Crystal, Symmetry, System, Functional, Volume [A^3/atom], observed
rock-salt zinc telluride, "Fm-3m, cubic", -, PET-OMat-S (machine-learned potential), 24.2, ZnTe (F-43m): volume 28.08 Å³/atom (diffraction)
Sc6HfZr, "Pm, monoclinic", 1 + 1 superlattice, DFT-r2SCAN, 24.3, -
WC-type molybdenum mononitride, "P-6m2, hexagonal", -, DFT-r2SCAN, 10.1, MoN (P63mc): volume 10.01 Å³/atom (diffraction)
Al2Te3, I41md, -, MS1, 36.7, -
LaPt2Ga2, P4/nmm, -, SevenNet-0 (machine-learned potential), 19.9, -
Hf4Cr2ZnCd, "Pmmm, orthorhombic", 1 + 1 superlattice, r²SCAN+rVV10, 17.8, -
PbMgSeTe, P63mc, -, DFT-r2SCAN, 32.3, -
TaAg, Cmme, -, DFT-PBEsol, 17.1, -
PNBrCl, "Cm, monoclinic", 2 + 2 superlattice, HSE06+D3, 26.9, -
Ti2Pd3Pt3, "R-3m, rhombohedral", 1 + 1 superlattice, DFT-r2SCAN, 14.9, -
LiHg2InSe2S2, P-4, 2 + 2 superlattice, rSCAN, 26.0, -
ScInTe2, "P-3m1, trigonal", 3 + 3 superlattice, optPBE-vdW, 31.3, -